DFT results

SnGe7 in P3m1, trigonal / PET-OMAD-S (machine-learned potential) / volume: 24 Å³/atom
KLiNb2O6 in R3, rhombohedral, (0001) plane strained biaxially by -1% / MACE-MPA-0 (machine-learned potential) / volume: 15 Å³/atom
spinel Hf3N4 / MACE-MPA-0 (machine-learned potential) / volume: 13 Å³/atom; vs measured: Hf3N4 (I-43d): volume = 10.75 Å³/atom (diffraction)
PtSiCSn in R3m / optB88-vdW / volume: 16 Å³/atom
NaLiC2 in C2/c, -0.75% biaxial strain in the (001) plane / MACE-MPA-0 (machine-learned potential) / volume: 14 Å³/atom
KLaTi2O6 in Amm2, orthorhombic / MACE-MPA-0 (machine-learned potential) / volume: 12 Å³/atom
WSTe in P3m1, trigonal / PBE+rVV10L / volume: 22 Å³/atom
fluorite-type IrO2 / SevenNet-0 (machine-learned potential) / volume: 10 Å³/atom; vs measured: IrO2 (P42/mnm): volume = 10.68 Å³/atom (diffraction)
Cu3TaSe3S in R3m / DFT (PBEsol) / volume: 21 Å³/atom
cubic LaGaO3 / DFT (PBEsol) / volume: 12 Å³/atom; vs measured: LaGaO3 (Pnma): volume = 11.74 Å³/atom (diffraction)
Na3BN2 in P21/c, monoclinic, (100) plane strained biaxially by +0.8% / PET-OMat-S (machine-learned potential) / volume: 14 Å³/atom; vs measured: unstrained Na3BN2 (P21/c): volume = 13.87 Å³/atom (diffraction)
TaWC2 in C2/m, monoclinic, (001) plane strained biaxially by -0.75% / DFT-LDA / volume: 10 Å³/atom
La in Im-3m / LAK / volume: 43 Å³/atom; vs measured: La (Fm-3m): volume = 37.30 Å³/atom (diffraction)
HfTi5N6 in C2/m, monoclinic, (010) plane strained biaxially by +1.6% / GFN1-xTB (tight binding) / volume: 9 Å³/atom
GeSi2N4 in Pm, monoclinic, (100) plane strained biaxially by -0.75% / GFN1-xTB (tight binding) / volume: 12 Å³/atom
Y3AlN4 in P3m1, trigonal / PET-OMAD-S (machine-learned potential) / volume: 16 Å³/atom